Simulation summary

When K2BiPb3 in R-3m is calculated with DFT-PBE (remark: doubtful: it includes the strain energy of another functional's geometry), the formation enthalpy is -0.23 eV per atom. We ran rVV10 on trigonal As₃Ga₃N₄Sb₂ in No. 156 (in the In₃Ga₃N₄Sb₂ lattice) and found that its mean nearest-neighbour distance is 2.200 Å and its average As-site bond length (first coordination sphere) is 2.794 Å. We ran GFN1-xTB (tight binding) on trigonal NbW₂MoS₈ in No. 156 and found that its C33 is 88.73 GPa, its C44 is 2.79 GPa and its νH is 0.333. We ran DFT-PBE on vacancy-ordered double perovskite Rb₂SnCl₆ and found that its ρ_calc is 2.930 g/cm3, its mean nearest-neighbour distance is 2.747 Å, its cell parameter a is 10.44 Å and its average Cl-site bond length (first coordination sphere) is 2.477 Å. As measured, it has a = 10.02 Å (single crystal, 105 K, single-crystal X-ray diffraction).